1. BiSbSe3 [Pnma, #62], uniaxially strained by -1% along [010]: PBE+D3(BJ) cell volume per atom 26.8 Å^3/atom
2. Si2N2O [Cmc21], -1.2% biaxial strain in the (010) plane: DFT (PBE) cell volume per atom 11.8 Å^3/atom [observed: unstrained Si2N2O (Cmc21): volume = 11.76 Å³/atom (diffraction)]
3. Li2SrGa2 [I4/mmm, #139], +3% (001) biaxial strain: DFT-LDA mean density of states in a window of roughly ±0.2 eV centred on EF 0.324 states/eV per atom
4. ordered Hf0.5Zr0.5O2 [Cmmm, #65], uniaxially strained by +0.8% along [001]: HSE06@PBE calculated minimum direct band gap 5.657 eV
5. La2NiSnO6 [P21/c, #14], in the ferromagnetic phase: vdW-DF-C09 largest on-site spin moment 1.544 μB
6. In2FeF4 [I4/mmm, #139]: DFT (PBEsol) formation energy from the elements -1.65 eV/atom
7. NbSi5C6 [P3m1, #156]: MACE-MPA-0 (machine-learned potential) cell volume per atom 11.2 Å^3/atom
8. KPb2PCl2 [P-6m2]: DFT (PBE) hole eff. mass (directional harmonic avg.) 0.621 m0, VRH shear modulus G 14.00 GPa, VRH-averaged elastic modulus E 36.40 GPa, elastic stiffness constant C11 45.45 GPa, elastic stiffness constant C12 23.14 GPa
9. zinc-blende InP [F-43m], +2% biaxial strain in the (001) plane: HSE06@PBE calculated minimum direct band gap 0.829 eV [observed: unstrained InP (F-43m): band gap = 1.35 eV (300 K)]
10. monoclinic WO3 [P21/c, #14], +2% [010] uniaxial strain, lateral dimensions fixed: DFT (PBEsol) total energy per atom referenced to zero strain 1.137 meV atom⁻¹, uniaxial stress (+ tensile, − compressive) 1.876 GPa
11. ScCd2SbO6 [Fm-3m]: DFT (PBE) cell length a 8.044 Å, density ρ 6.221 g/cc, mean nearest-neighbour (NN) spacing 2.152 Å
12. CdCu4O5 [I-4m2, #119]: rSCAN mean density of states in a window of roughly ±0.2 eV centred on EF 0.989 states/eV per atom
13. La2TaPO8 [Cm, #8]: DFT (PBE) cell length a 14.40 Å, length of lattice vector b 3.958 Å, lattice constant c 5.356 Å, density ρ 6.736 g/cc, mean nearest-neighbour (NN) spacing 1.909 Å, conventional-cell β 93.52 °
14. Pb2SbCl [P3m1]: DFT (PBE) hole eff. mass (directional harmonic avg.) 0.969 m0
15. ordered W0.5Mo0.5S0.5Te1.5 [P3m1, #156], under +3.6% shear between [11-20] and [0001]: rVV10 (remark: without LO-TO splitting) top zone-centre optical mode 360 cm-1
16. ordered In0.5Ga0.5As0.5Sb0.5 [R3m, #160], uniaxially strained by +1.5% along [11-20]: PBE+D3(BJ) calculated band gap 0.00 eV
17. BaMnPBi [I4/mmm, #139], uniaxially strained by -1.5% along [001]: DFT (PBE) (remark: not the ground state) cell volume per atom 27.6 Å^3/atom
18. MnRhNiGe [F-43m, #216]: RPBE cell volume per atom 13.8 Å^3/atom
19. CdHfBr6 [R3, #146]: PBE+D3(BJ) density ρ 5.144 g/cc, mean nearest-neighbour (NN) spacing 2.642 Å, cell length a 6.773 Å, lattice constant c 18.78 Å, Hf-site bond length averaged over the 6 nearest neighbours 2.622 Å
20. ordered Ga0.125Al0.875P [R3m, #160], +2% (11-20) biaxial strain: DFT (PBEsol) lattice constant c 77.25 Å, density ρ 2.502 g/cc, mean nearest-neighbour (NN) spacing 2.379 Å, d_min(Al–first shell) 2.378 Å, distance from aluminum to the furthest atom in its first coordination sphere 2.404 Å, ε⊥ (normal to the (11-20) plane) -1.179 %
21. 4H-SiC [P63mc], at 2.5 GPa: GFN1-xTB (tight binding) lowest ω_opt(Γ) (< 0 if imaginary) 168.6 cm-1
22. HfSn3O8 [C2/m], +2.4% biaxial strain in the (001) plane: DFT (PBEsol) effective mass of electrons 0.26 m0
23. ordered Mo5Ge1.5Si1.5 [Fmm2, #42]: MACE-MPA-0 (machine-learned potential) compression modulus 240 GPa
24. ordered Cd0.5Zn0.5Se0.5Te0.5 [Pm, #6], +1% (001) biaxial strain: Stillinger-Weber (force field) cell volume per atom 28.3 Å^3/atom